Calculated properties

rutile magnesium fluoride in P4$_2$/mnm, TiO2 (rutile) type input geometry by GW (G₀W₀@LDA) -> theoretical band gap 12.15 eV; vs experimental value: band gap 12.4 eV (reflectance)
Nb4 Pb3 S16 Sr3 in C2/m by GGA-PBE -> theoretical band gap 1.54 eV